DFT results

epsilon-nickel nitride | revTPSS | net magnetic moment 0.00 μB/atom
(110) monoclinic Au₂CaSi surface (space group P2₁/c) | r²SCAN | surface energy 0.85 J/m2
hexagonal La₅Si₃ (space group P6₃/mcm) | r2SCAN+rVV10 | volume 29.8 Å³/atom; vs experiment: La5Si3 (I4/mcm): volume 28.05 Å³/atom (diffraction)
Ti2SiC (space group P63/mmc), neutral Si vacancy | r²SCAN | change of the net moment by a vacancy 0.00 μB
(0001) trigonal As₂Se₅Sn₂ surface (space group P3̄m1) | r2SCAN+rVV10 | ionization energy 5.20 eV
orthorhombic CdPSbSr₂ (space group Cmc2₁) | HSE | calculated least direct gap 0.99 eV
(101̄7) rhombohedral CoFe₄Ga₂ surface (space group R3̄m) | r²SCAN | surface energy 1.85 J/m2
β-zirconium monosilicide, dilute limit of Cr doping | r²SCAN | heat of solution of Cr on Si's site 1.31 eV | heat of solution of Cr on Si's site at saturation 1.33 eV | change of volume by one atom of Cr on Si's site 6.2 Å³ | binding energy of Cr on Si's site with a vacancy -0.30 eV
rhombohedral N₄₈Sc₁₆TeW₁₅ (space group R3) | r2SCANh | volume 11.5 Å³/atom
triclinic As₃₁Be₈Cd₈PSi₁₆ (space group P1) | r2SCANh | calculated band gap with spin-orbit coupling 1.84 eV | density 4.63 g/cm³ | energy above competing phases 46 meV/atom
(111̄) monoclinic MgO₄Os surface (space group P2₁/c) | r²SCAN | work function 5.70 eV
monoclinic AsLaP₄ (space group P2₁/m) | r²SCAN | density 4.05 g/cm³ | energy above competing phases 4 meV/atom | cohesive energy 4.06 eV/atom
Y6Co2Ga (space group Immm) | r²SCAN | volume 24.9 Å³/atom
(101̄0) hexagonal HfMn₂ surface (space group P6₃/mmc) | r²SCAN | adsorption energy of whole NH3 in r2SCAN -1.19 eV
(001) tetragonal InLaO surface (space group P4/nmm), slab: large | the study of adsorption in HSE06 (starting from r2SCAN's structures) | adsorption energy of CO by HSE06 -1.43 eV
Sr2Ta2O7 (space group Cmc21) | r2SCAN+rVV10 | density 7.10 g/cm³ | energy above competing phases -4 meV/atom | cohesive energy 7.06 eV/atom
tetragonal CrGe₁₆P₃₂Zn₁₅ (space group I4̄) | HSE | calculated band gap 1.13 eV
monoclinic In₃Mo₁₅S₁₉ (space group P2₁/m) | r²SCAN | bulk modulus 47 GPa
hexagonal AsLaNi (space group P6₃/mmc) | r²SCAN | volume 20.6 Å³/atom
(001) cubic Bi₇Ni₈RuY₈ surface (space group F4̄3m) | r²SCAN | surface energy 1.09 J/m2
B20 cobalt monosilicide (space group P2₁3), dilute limit of Tl doping | r²SCAN | heat of solution of Tl 3.62 eV | heat of solution of Tl at saturation 3.62 eV | change of volume by one atom of Tl 12.5 Å³
monoclinic RbC₄O₄N₃H₂ (space group P2₁/c) | HSE | calculated least direct gap 5.11 eV
tetragonal Cd₃PdSr₄ (space group P4/mmm) | r2SCAN+rVV10 | surface energy of the lowest termination of the easiest face 0.65 J/m²
trigonal Ba₁₂La₈Nb₇O₆₀TaTi₈ (space group P3m1) | r²SCAN | volume 13.4 Å³/atom